Computed values

r²SCAN run on LiRh(SO4)2 (space group C2/m) finished: V/N = 11.0 Å3/atom
r²SCAN run on ScPd8 intermetallic (space group I4/mmm) finished: elastic stiffness C11 = 266 GPa, elastic stiffness C12 = 98.7 GPa, elastic stiffness C13 = 154 GPa, elastic stiffness C33 = 211 GPa, elastic stiffness C44 = 82.2 GPa, elastic stiffness C66 = 29.5 GPa
r²SCAN run on Y4NiRu3 intermetallic (space group I4/mmm) (remark: metallic, and in good metals electrons carry most of the heat) finished: Pugh's ratio B/G = 2.23, speed of sound (longitudinal) = 4.77 km/s, transverse elastic wave velocity vt = 2.53 km/s, mean acoustic wave velocity = 2.83 km/s, Debye temperature θD = 313 K, amorphous limit of the lattice thermal conductivity = 0.76 W m-1 K-1
r²SCAN run on L12 La3In (space group Pm-3m) finished: dNN(La–In) = 3.59 Å, shortest La–La distance = 3.59 Å
r2SCAN+U run on Li2Mn3SbO8 (space group C2/m) finished: electron effective mass m* = 1.20 m_0
r2SCAN+rVV10 run on K6PbBr8 (space group R-3) finished: average QTAIM charge of K = 0.84 e, average QTAIM charge of Pb = 1.16 e, average QTAIM charge of Br = -0.78 e
r2SCAN+rVV10 run on VBSe3 (space group R-3) finished: Js = 0.14 T, DOS spin polarization at EF = 73 %
r²SCAN run on copper oxide (Cu2O) (space group Cmcm) finished: average QTAIM charge of Cu = 0.57 e, average QTAIM charge of O = -1.13 e
r²SCAN run on Mg2ZnAl (space group Pmmm) finished: average QTAIM charge of Mg = 1.49 e, average QTAIM charge of Zn = -1.53 e, average QTAIM charge of Al = -1.45 e
r2SCAN+U run on strontium manganese niobium oxide (Sr3Mn2NbO9) (space group P-3m1) finished: magnetic moment = 0.00 Bohr magnetons per atom
r²SCAN run on Ba2PdGaAl6 intermetallic (space group R-3m) finished: average Bader volume of Ba = 29.5 Å³, average Bader volume of Pd = 38.7 Å³, average Bader volume of Ga = 29.0 Å³, average Bader volume of Al = 18.4 Å³
r²SCAN run on La2Rh3Al5 (space group Ibam) finished: unscreened free-carrier plasma energy ħω_p = 2.42 eV, lowest principal unscreened plasma frequency = 2.07 eV, lowest plasmon energy = 14.41 eV, plasmonic quality factor −ε1/ε2 at 633 nm = 0.08, absorptance averaged over the solar spectrum in the opaque limit = 45 %, luminous transmittance T_lum for a 10 nm thin film = 32 %
r2SCAN+U run on inverse spinel NiAl2O4 (space group Imma) finished: E_form = -2.77 eV/atom; vs expt.: NiAl2O4 (Fd-3m): formation enthalpy -1921 kJ/mol, or -2.844 eV/atom (298 K, Kubaschewski's thermochemical tables)
r²SCAN run on Mg3Ag2Au2 intermetallic (space group C2/m) finished: ε2 at 3 eV excluding the intraband (Drude) term = 4.3, ε2 at 5 eV excluding the intraband (Drude) term = 3.2
r2SCAN+rVV10 run on C6H4Cl3NO2S (space group P21/c) finished: number of electrons in occupied 2p states per N atom = 3.1, occupied N 2p band center relative to the valence band maximum = -4.71 eV, number of electrons in occupied 3p states per S atom = 1.5, occupied S 3p band center relative to the valence band maximum = -6.85 eV, number of electrons in occupied 3p states per Cl atom = 4.9, occupied Cl 3p band center relative to the valence band maximum = -2.71 eV
r2SCAN+rVV10 run on La2SbSe (space group R-3m) finished: bulk modulus B = 65 GPa
r2SCAN+rVV10 run on LaAgBi2 intermetallic (space group P4/nmm) finished: number of electrons in occupied 5d states per La atom = 2.2, number of electrons in occupied 4f states per La atom = 0.2, centre of gravity of the occupied La 4f states with respect to the Fermi energy = -1.19 eV, number of electrons in occupied 4d states per Ag atom = 9.8, centre of gravity of the occupied Ag 4d states with respect to the Fermi energy = -4.70 eV, number of electrons in occupied 6s states per Bi atom = 1.7
r²SCAN run on barium magnesium tin oxide (Ba4MgSn3O12) (space group Im-3m) finished: d ln M/d ln V = 0.25, bulk modulus = 131 GPa
r²SCAN run on BaIrPtGe2 (space group I-4m2) finished: modulus of elasticity in shear = 43.0 GPa, modulus of elasticity = 109 GPa, transverse contraction ratio = 0.27, ρ_calc = 10.1 g/cm^3, bulk modulus = 72.8 GPa, universal anisotropy index A^U = 0.88
r2SCAN+rVV10 run on (HBr)(HI) (space group Cm) finished: electron effective mass m* = 0.59 m_0
r²SCAN run on Ce2VWN6 (space group P21/c) finished: magnetic moment = 0.00 Bohr magnetons per atom
r²SCAN run on ZnV2Te2O10 (space group P-1) finished: V NQCC (absolute value) = 6.12 MHz, highest zero-field quadrupole resonance frequency of the V nuclei = 1.27 MHz, electric field gradient Vzz at Te = -47.6 ×10²¹ V/m², ηQ(Te) = 0.28
r²SCAN run on Zr3Co2Pd intermetallic (space group P4/mmm) finished: electronic density of states at the Fermi level N(EF) = 0.68 per eV per atom
r²SCAN run on Cs3BSe3O12 (space group P21/c) finished: E_form = -1.40 eV/atom
r2SCAN+rVV10 run on francium silver titanium selenide (Fr2Ag2TiSe4) (space group C222) finished: electric field gradient Vzz at Se = 9.04 ×10²¹ V/m², ηQ(Se) = 0.71
r2SCAN+rVV10 run on C15H15NO5 (space group P-1) finished: electric field gradient Vzz at N = 3.79 ×10²¹ V/m², ηQ(N) = 0.65, N NQCC (absolute value) = 1.87 MHz, highest zero-field quadrupole resonance frequency of the N nuclei = 1.71 MHz
r²SCAN run on Ti4Pt2Zn5 intermetallic (space group P2/m) finished: maximum ρλ over the transport axes = 32.1 ×10⁻¹⁶ Ω m², charge-current spin polarization Pj = 0.0 %
r²SCAN run on Ca4PuH10 (space group R-3m) finished: average QTAIM charge of Ca = 1.50 e, average QTAIM charge of Pu = 1.47 e, average QTAIM charge of H = -0.75 e
r²SCAN run on strontium platinum ruthenium oxide (Sr2PtRuO6) (space group C2/m) finished: dNN(Ru–O) = 1.91 Å, dNN(Pt–O) = 1.95 Å, dNN(Sr–O) = 2.45 Å
r²SCAN run on Cs2Ti(IO3)6 (space group R-3) finished: electron DOS effective mass = 9.5 m_0, electron effective density of states (Nc) at room temperature = 7.3e+20 cm^-3, energy separation to the next conduction band = 0.00 eV, valence-band hole effective mass = 4.8 m_0, DOS effective mass m*_DOS (holes) = 4.6 m_0, effective density of states for holes at room temperature = 2.5e+20 cm^-3
r2SCAN+U run on strontium nickel oxide (Sr18Ni13O42) (space group P1) finished: ΔE_hull = 22 meV per atom, ρ_calc = 5.40 g/cm^3
r2SCAN+rVV10 run on sodium palladium protactinium telluride (NaPdPaTe3) (space group Cmcm) finished: calculated minimum vertical band gap in the presence of SOC = 0.39 eV